IrPtO4 in P-3m1, -0.8% biaxial strain in the (0001) plane by r²SCAN+rVV10 → DOS within ~0.2 eV of EF 0.425 states/eV per atom, strain energy 2.183 meV atom⁻¹, average in-plane stress (σxx + σyy)/2 (tensile > 0) -3.864 GPa
HIKLi in P4mm, tetragonal, (100) in-plane biaxial strain of +3% by PET-MAD-S 1.6 (machine-learned potential) → strain energy 5.947 meV atom⁻¹, average in-plane stress (σxx + σyy)/2 (tensile > 0) 1.074 GPa
AlC2Cr4Sn in P-6m2, hexagonal, (0001) in-plane biaxial strain of +1.2% by PET-OMat-S (machine-learned potential) → atomic volume 12 Å³/atom
As7GaIn6 in R3m, rhombohedral, (0001) in-plane biaxial strain of +1% by PET-MAD-S 1.6 (machine-learned potential) → atomic volume 28 Å³/atom
Ga2InP3 in P3m1, trigonal, (0001) in-plane biaxial strain of +1.5% by GGA-PBEsol → atomic volume 22 Å³/atom
α-NiS in P63/mmc, +1% uniaxial strain along [1-100] by SevenNet-l3i5 (machine-learned potential) (remark: without LO-TO splitting) → maximum zone-center phonon frequency (no LO-TO splitting) 299 1/cm; vs experiment: unstrained NiS (R3m): highest zone-centre phonon = 370 cm⁻¹ (Raman)
Bi2GeTe4, two-dimensional crystal by MACE-MPA-0 (machine-learned potential) → wavenumber of the lowest-lying optical phonon at the Brillouin zone centre (negative if imaginary) 25.48 1/cm
KLaO6Ti2 in I-42m, tetragonal by r²SCAN → heat of formation -3.4 eV/atom
BaO6RuSrTi in P4mm, tetragonal, under biaxial strain of -2.25% in the (110) plane, other dimensions fixed by GGA-PBE (remark: doubtful) → net spin moment 0.0 μ_B/atom
Co2NiPt in Cmmm, orthorhombic by LDA (remark: doubtful: it includes the strain energy of another functional's geometry) → heat of formation 0.1 eV/atom
Al2CoCu2 in R3m, rhombohedral by GGA-PBE → DOS within ~0.2 eV of EF 0.660 states/eV per atom, spin polarization near the Fermi level -38.30 %, largest single-site spin moment (m_max) 1.019 μB
Bi5Sb3 in R3m, rhombohedral, +1.6% strain applied along the [11-20] axis by GGA-PBE → strain energy 1.313 meV atom⁻¹, axial stress under uniaxial loading (tensile positive) 0.806 GPa